DFT results

rhombohedral CrTaC2 (R-3m, #166) by DFT-PBEsol (remark: without LO-TO splitting) → maximum zone-center phonon frequency (no LO-TO splitting) 704 1/cm
VAg3 (Pm-3m), -0.5% uniaxial strain along [111] by DFT-PBE → mean density of states in a window of roughly ±0.2 eV centred on EF 0.687 states/eV per atom, average electron speed at the Fermi level 3.348 10⁵ m/s, spin polarisation near the Fermi level 38.07 %, largest local magnetic moment (spin contribution) 2.761 μ_B, energy difference ΔE with respect to the unstrained lattice 0.152 meV per atom, uniaxial tensile stress (negative in compression) -0.593 GPa
GaS, sheet, +1.2% biaxial strain in its plane by RPBE → electron affinity χ 4.31 eV
VSnSe2S2 (P3m1) by rev-vdW-DF2 → formation energy -0.55 eV atom⁻¹
orthorhombic ordered Ge0.5Si0.5O2 (Cmmm, #65), on the lattice of TiSiO4 by DFT-PBEsol → mean NN distance 1.838 angstrom, mean distance between the germanium site and the 6 closest atoms 1.913 angstrom
rhombohedral ordered LiTa0.5Nb0.5O3 (R3, #146) by HSE06@PBE → theoretical E_gap 5.98 eV
Ru2Co3Ni3 (P-4m2), on the lattice of Fe2Co3Ni3 by DFT-PBEsol (remark: doubtful) → net magnetic moment μ 0.51 μB/atom
hexagonal Mg2ScSe3F (P-6m2, #187), +1.5% biaxial strain in the (0001) plane by DFT-PBE → V/N 19.1 Å³ per atom
monoclinic VNbO5 (Cm, #8), +3% biaxial strain in the (001) plane by PET-OMAD-S (machine-learned potential) → V/N 13.3 Å³ per atom
tetragonal GaBP2 (P-4m2, #115) by DFT-PBEsol (remark: without LO-TO splitting) → maximum zone-center phonon frequency (no LO-TO splitting) 675 1/cm
hexagonal ordered Sn0.5Si0.5C (P63mc, #186), -2.4% biaxial strain in the (0001) plane by DFT-r2SCAN → V/N 12.6 Å³ per atom
BaPt5 (P6/mmm), +1.5% biaxial strain in the (0001) plane, other dimensions held by DFT-r2SCAN → mean NN distance 2.801 angstrom, shortest Pt–neighbor distance in the first coordination shell 2.707 angstrom, d_max from Pt to its first coordination shell 2.834 angstrom
trigonal Se (P3221), -2.25% uniaxial strain along [11-20] by r2SCAN+D3(BJ) (remark: doubtful) → hole conductivity effective mass (directional harmonic mean) 0.375 m₀ [measured: unstrained Se (trigonal, P3121): hole mass = 1.4 m_e (density-of-states)]
orthorhombic Sn8AuCo (C222, #21) by LAK → mean density of states in a window of roughly ±0.2 eV centred on EF 0.304 states/eV per atom
kesterite-type copper zinc tin selenide, -0.75% biaxial strain in the (001) plane by DFT-r2SCAN → length of lattice vector a 5.657 angstrom, cell parameter along the c axis 11.49 angstrom, density 5.664 g/cm³, mean NN distance 2.436 angstrom, shortest Sn–neighbor distance in the first coordination shell 2.580 angstrom, d_max from Sn to its first coordination shell 2.580 angstrom [measured: unstrained Cu2ZnSnSe4 (I-4): density = 5.67 g/cm³; unstrained Cu2ZnSnSe4 (tetragonal, I-4): a = 5.681 Å]
Ga8P7As (R3) by HSE06@PBE → theoretical E_gap 0.55 eV
LuNi2B2C (I4/mmm) by LAK → mean density of states in a window of roughly ±0.2 eV centred on EF 0.474 states/eV per atom
orthorhombic ordered Zr0.25Hf0.75Si2 (C222, #21) by DFT-PBEsol → formation energy -0.63 eV atom⁻¹
monoclinic AlSc4YN6 (C2, #5) by DFT-PBE → mean distance between the aluminum site and the 6 closest atoms 2.207 angstrom
monoclinic NiCoAg2F7 (C2/m, #12) by PBE+U → largest local magnetic moment (spin contribution) 3.070 μ_B
rock-salt HfN (Fm-3m), -2.4% biaxial strain in the (001) plane, other dimensions held by revPBE → mean density of states in a window of roughly ±0.2 eV centred on EF 0.301 states/eV per atom, average electron speed at the Fermi level 10.85 10⁵ m/s, energy difference ΔE with respect to the unstrained lattice 30.41 meV per atom, avg. in-plane stress (+ = tension) -18.35 GPa
Sn2GeSe6 (P-31m), +1.2% biaxial strain in the (0001) plane by r2SCAN+D3(BJ) → V/N 25.6 Å³ per atom
CaCN2 (R-3m), -0.5% biaxial strain in the (0001) plane by DFT-r2SCAN → V/N 14.4 Å³ per atom [measured: unstrained CaCN2 (R-3m): volume = 14.54 Å³/atom (diffraction)]
MgMnTe2 (P-4m2), +2.4% uniaxial strain along [001], other dimensions held by r2SCANh → theoretical E_gap 3.39 eV